formula & space group & case & method & remark & result & experimental value \\
\hline
CaMg₁₄Nb & P6̄m2, no. 187 & - & rev-vdW-DF2 & - & electronic density of states near the Fermi level (within about 0.4 eV) 0.616 states/eV per atom & - \\
Ti₄C₃ & R3̄m, no. 166 & - & GGA-PBEsol & - & lattice constant a 3.517 angstrom; lattice parameter c 24.22 angstrom; D_calc 4.367 g/cm^3; mean NN distance 2.064 angstrom; minimum distance from C to its nearest neighbors 2.032 angstrom; longest C–neighbour distance in the first coordination sphere 2.219 angstrom & - \\
willemite-II Si₃N₄ & - & uniaxial strain ∥ [001]: -1.5% & GFN1-xTB (tight binding) & - & calculated minimum direct band gap 4.800 eV & unstrained Si3N4 (c (cubic), Fd-3m): band gap = 4.8 eV \\
Si3GeSn2 & Imm2 & - & GGA-PBEsol & doubtful: the gap is so narrow that the bands may be crossed or inverted & calculated bandgap 0.10 eV & - \\
MgZn₄S₅ & R3m, no. 160 & uniaxial strain ∥ [112̄0]: -2.4% & PBE0 & - & calculated bandgap 4.08 eV & - \\
WMo3O12 & Pm & +0.75% biaxial strain in the (001) plane & rev-vdW-DF2 & - & cell volume per atom 12.8 A^3/atom & - \\
HfZr6TiN8 & P2/m & - & GGA-PBEsol & - & electronic density of states near the Fermi level (within about 0.4 eV) 0.331 states/eV per atom & - \\
TiMo₄ & R3̄m, no. 166 & P = 4 GPa & r²SCAN & - & electronic density of states near the Fermi level (within about 0.2 eV) 0.791 states/eV per atom & - \\
BaSnP₂O₈ & P3̄m1, no. 164 & - & GGA-PBEsol & - & bulk elastic modulus 76 GPa & - \\
In2GaP2As & Imm2 & - & GGA-PBE & - & electron effective mass m* 0.05 m_e & - \\
Mn5ZnO8 & F-43m & - & vdW-DF-C09 & doubtful: it includes the strain energy of another functional's geometry & formation energy from the elements -1.86 eV per atom & - \\
NaCaAsO₄ & Pnma, no. 62 & under biaxial strain of +1.5% in the (001) plane & GGA-PBE & - & ΔE vs. the undeformed cell 2.363 meV atom⁻¹; average in-plane stress (σ_xx + σ_yy)/2 (tensile > 0) 1.643 GPa & - \\
Al4TiC4 & P-3m1 & +1% uniaxial strain along [1-100] & GGA-PBE & - & electronic density of states near the Fermi level (within about 0.4 eV) 0.146 states/eV per atom; ΔE vs. the undeformed cell 0.888 meV atom⁻¹; σ (uniaxial, tension positive) 2.710 GPa & - \\
FePtB & Ima2, no. 46 & - & LDA & - & electronic density of states near the Fermi level (within about 0.2 eV) 0.780 states/eV per atom; spin polarization ratio near the Fermi energy -45.65 %; max. atomic spin moment m_s 2.056 μ_B & - \\
In₃GaP₄ & Pmm2, no. 25 & under biaxial strain of -1.5% in the (001) plane & HSE06@PBE & - & calculated minimum direct band gap 1.607 eV & In0.75Ga0.25P (P63mc): band gap = 1.6 eV (nanostructure, 10 K, photoluminescence assigned to band-to-band emission) \\
Y₂InPb₅ & I4/mmm, no. 139 & - & r2SCAN+SOC & - & electronic density of states near the Fermi level (within about 0.2 eV) 0.517 states/eV per atom; polycrystalline shear modulus in the Voigt-Reuss-Hill approximation 13.88 GPa; isotropic Young's modulus in the Voigt–Reuss–Hill (VRH) scheme 38.39 GPa; stiffness matrix element C11 77.76 GPa; stiffness matrix element C12 37.24 GPa; stiffness matrix element C13 49.10 GPa & - \\
RbF & Fm3̄m, no. 225 & +2% axial strain along [110] at fixed cross-section & LDA & - & ε(0) 6.4 & unstrained RbF (Fm-3m): static permittivity = 6.5 (table mostly at 300 K) \\
NiSi & P6₃/mmc, no. 194 & starting prototype: wurtzite & r²SCAN & doubtful: it includes the strain energy of another functional's geometry & formation energy from the elements 0.04 eV per atom & NiSi (Pnma): formation enthalpy = -89.6 kJ/mol, or -0.464 eV/atom (298 K) \\
B20 CoSi & - & - & GFN1-xTB (tight binding) & - & polycrystalline shear modulus in the Voigt-Reuss-Hill approximation 74.44 GPa; isotropic Young's modulus in the Voigt–Reuss–Hill (VRH) scheme 198.1 GPa; stiffness matrix element C11 316.8 GPa; stiffness matrix element C12 134.0 GPa; stiffness matrix element C44 64.89 GPa; polycrystalline Poisson's ratio ν (Hill average) 0.331 & C11 = 354.3 GPa (single crystal, 6.5 K, sound velocities), C12 = 133.2 GPa (single crystal, 6.5 K, sound velocities), C44 = 115.9 GPa (single crystal, 300 K) \\
Zn₂CrAs₂O₉ & P1, no. 1 & - & PBE+U & - & cell volume per atom 14.7 A^3/atom & - \\
A15 Mo₃Ge & - & - & GGA-PBEsol & doubtful: it includes the strain energy of another functional's geometry & formation energy from the elements -0.21 eV per atom & formation enthalpy = -21 kJ/mol \\
fluorite HfO₂ & - & - & GGA-PBE & - & bulk elastic modulus 252 GPa & HfO2 (PbCl2 type, Pnma): bulk modulus = 340 GPa \\
GdHgTl & P6₃/mmc, no. 194 & - & GGA-PBEsol & - & magnetization M 2.58 Bohr magnetons per atom & - \\
GeSiO₄ & P2₁/c, no. 14 & +1.5% axial strain along [001] at fixed cross-section & GGA-PBEsol & - & electron effective mass m* 0.34 m_e & - \\
L10 NiFe & - & - & EAM (force field) & without LO-TO splitting & highest Γ-point phonon frequency 512 cm^-1 & - \\
GeFe₂O₄ & Fd3̄m, no. 227 & - & r²SCAN & - & cell volume per atom 10.5 A^3/atom & volume = 10.63 Å³/atom (diffraction) \\
CuSe & - & sheet & GGA-PBE & - & electronic density of states near the Fermi level (within about 0.2 eV) 0.734 states/eV per atom & - \\
WMoIrPt & Pmm2 & -2% uniaxial strain along [001] & r²SCAN & - & cell volume per atom 14.9 A^3/atom & - \\
NaNbS₂ & P6₃/mmc, no. 194 & under biaxial strain of -1.5% in the (101̄0) plane & PET-OMAD-S (machine-learned potential) & - & ΔE vs. the undeformed cell 3.866 meV atom⁻¹; average in-plane stress (σ_xx + σ_yy)/2 (tensile > 0) -2.405 GPa & - \\
RuMo₂Si₆ & P3̄m1, no. 164 & - & MACE-MPA-0 (machine-learned potential) & - & formation energy from the elements -0.13 eV per atom & - \\
Hf₅GaSn₃ & P6₃/mcm, no. 193 & uniaxial strain ∥ [11̄00]: -1.5% & MACE-MPA-0 (machine-learned potential) & - & ΔE vs. the undeformed cell 3.012 meV atom⁻¹; σ (uniaxial, tension positive) -3.122 GPa & - \\
SiGe & P3m1 & - & GFN1-xTB (tight binding) & - & polycrystalline shear modulus in the Voigt-Reuss-Hill approximation 37.83 GPa; isotropic Young's modulus in the Voigt–Reuss–Hill (VRH) scheme 97.40 GPa; stiffness matrix element C11 133.0 GPa; stiffness matrix element C12 51.08 GPa; stiffness matrix element C13 45.19 GPa & - \\